First-principles data

Crystal  Symmetry  System  Theory  Remark  Maximum zone-center phonon frequency (no LO-TO splitting) [cm-1]  measured
orthorhombic silicon diselenide  Ibam  -1.5% equibiaxial strain in (001)  MACE-MPA-0+D3(BJ) (machine-learned potential)  without LO-TO splitting  448  unstrained SiSe2 (bulk chain structure of edge-sharing tetrahedra, Ibam): highest zone-centre phonon 515 cm⁻¹ (Raman)
AlWN3  Pmc21  -  DFT (PBEsol)  without LO-TO splitting  890  -
Hf<sub>7</sub>AlC<sub>2</sub>N<sub>2</sub>  Pmm2  -  MACE-MPA-0 (machine-learned potential)  without LO-TO splitting  562  -
NbMoMgC  P-3m1  -  PET-OMAD-S (machine-learned potential)  without LO-TO splitting  700  -
NbIr<sub>2</sub>Co  P4/mmm  -  r2SCAN meta-GGA  without LO-TO splitting  209  -
BeMn2Se2Te  P3m1  -  MACE-MPA-0 (machine-learned potential)  not the ground state; without LO-TO splitting  488  -
Y<sub>2</sub>Zr<sub>2</sub>S<sub>7</sub>  Fd-3m  -  DFT (PBEsol)  without LO-TO splitting  406  -
Rh<sub>4</sub>CoAl<sub>5</sub>  P4/mmm  -  HSE06 hybrid DFT  without LO-TO splitting  420  -
CaCu<sub>3</sub>Si<sub>2</sub>  P6/mmm  -  SevenNet-l3i5 (machine-learned potential)  without LO-TO splitting  324  -
C<sub>20</sub>H<sub>20</sub>S<sub>2</sub>  P-1  -  HSE06+D3(BJ)  without LO-TO splitting  3209  -
Fe7Ni9  I4/mmm  -  SevenNet-0 (machine-learned potential)  not the ground state; doubtful: it relaxed to a cell whose proportions differ from the given one's by over 8%; without LO-TO splitting  282  -
Cu<sub>2</sub>HgGeS<sub>2</sub>Se<sub>2</sub>  Fmm2  -  SevenNet-0 (machine-learned potential)  without LO-TO splitting  305  -
C<sub>6</sub>H<sub>16</sub>ClN  P31c  under 2 GPa  rVV10  without LO-TO splitting  3076  -
Mn<sub>2</sub>Co<sub>3</sub>Au<sub>3</sub>  Pmmm  -  HSE06 hybrid DFT  doubtful: it relaxed to a cell whose proportions differ from the given one's by over 8%; without LO-TO splitting  221  -
Pb<sub>3</sub>Hg<sub>4</sub>Se<sub>2</sub>Te<sub>5</sub>  R3m  -  SevenNet-0 (machine-learned potential)  without LO-TO splitting  134  -
PdCoIn4  P4/mmm  -  HSE06 hybrid DFT  without LO-TO splitting  192  -